Calculated properties

When In<sub>3</sub>BN<sub>2</sub>As<sub>2</sub> (space group Pmm2, No. 25) is calculated with OFR2, the electronic density of states near the Fermi level (within about 0.2 eV) is 0.396 states/eV per atom.
When Ti2InAl (space group P4/mmm) (+0.8% biaxial strain in the (100) plane) is calculated with LDA, the electronic density of states near the Fermi level (within about 0.2 eV) is 0.813 states/eV per atom, the avg. Fermi velocity v<sub>F</sub> is 3.176 10⁵ m/s, the strain energy per atom is 1.557 meV atom⁻¹ and the avg. in-plane stress (+ = tension) is 1.814 GPa.
We ran PBEsol on Ba2WInO6 (space group Fm-3m) (on the lattice of Ba2WAlO6) and found that its electronic density of states near the Fermi level (within about 0.2 eV) is 0.690 states/eV per atom, its polycrystalline shear modulus in the Voigt-Reuss-Hill approximation is 108.3 GPa, its polycrystalline Young's modulus (Hill) is 288.2 GPa, its c<sub>11</sub> is 492.4 GPa, its c<sub>12</sub> is 177.8 GPa and its c<sub>44</sub> is 84.09 GPa.
When the Fe-Ni-Zn compound FeNi<sub>4</sub>Zn<sub>3</sub> (space group P4/mmm, No. 123) (biaxial ε<sub>∥</sub> = +2%, (001) plane) is calculated with PBEsol+SOC, the electronic density of states near the Fermi level (within about 0.2 eV) is 0.546 states/eV per atom, the maximum local spin moment is 2.652 Bohr magnetons and the maximum absolute m<sub>orb</sub> over all atomic sites is 0.063 Bohr magnetons.
When TiCu2 (space group Cmcm) (+1.5% uniaxial strain along [001], other dimensions held) is calculated with HSE06, the electronic density of states near the Fermi level (within about 0.2 eV) is 0.189 states/eV per atom, the strain energy per atom is 2.233 meV atom⁻¹ and the uniaxial normal stress (compression negative) is 3.618 GPa.
We ran MGGAC on Y2Co5P2 (space group P4/mmm) (+3% biaxial strain in the (001) plane) and found that its electronic density of states near the Fermi level (within about 0.2 eV) is 0.637 states/eV per atom, its near-E<sub>F</sub> spin polarization is -47.32 % and its maximum local spin moment is 1.594 Bohr magnetons.
When Lu6PdIn2 (space group P-62m) is calculated with HSE06, the electronic density of states near the Fermi level (within about 0.2 eV) is 0.641 states/eV per atom.
We ran LDA on the Au-Ag compound AuAg (space group P2<sub>1</sub>/m, No. 11) (with the lattice vectors of AuIn) and found that its electronic density of states near the Fermi level (within about 0.2 eV) is 0.294 states/eV per atom.
We ran r²SCAN on the Rh-Ru-Al compound Rh<sub>2</sub>RuAl<sub>4</sub> (space group R3m, No. 160) (biaxially strained by +2% in the (0001) plane, cell otherwise fixed) (remark: doubtful: the average over energy may be far from the value at the Fermi level itself, and can even change the other way) and found that its electronic density of states near the Fermi level (within about 0.2 eV) is 0.685 states/eV per atom.
We ran WC on Sr2CoWO6 (space group Fm-3m) and found that its electronic density of states near the Fermi level (within about 0.2 eV) is 0.432 states/eV per atom, its near-E<sub>F</sub> spin polarization is -94.70 % and its maximum local spin moment is 2.565 Bohr magnetons. In the lab, Sr2CoWO6 (P21/c) shows an ordered moment of 2.35 μB (powder, for Co, 4 K, neutron diffraction).
When GaB<sub>3</sub>N<sub>3</sub>P (space group Amm2, No. 38) is calculated with vdW-DF3-opt2, the electronic density of states near the Fermi level (within about 0.2 eV) is 0.317 states/eV per atom.
We ran HISS+SOC on the Ni-Pt-Bi compound NiPtBi<sub>3</sub> (space group P2<sub>1</sub>/m, No. 11) and found that its electronic density of states near the Fermi level (within about 0.2 eV) is 0.401 states/eV per atom.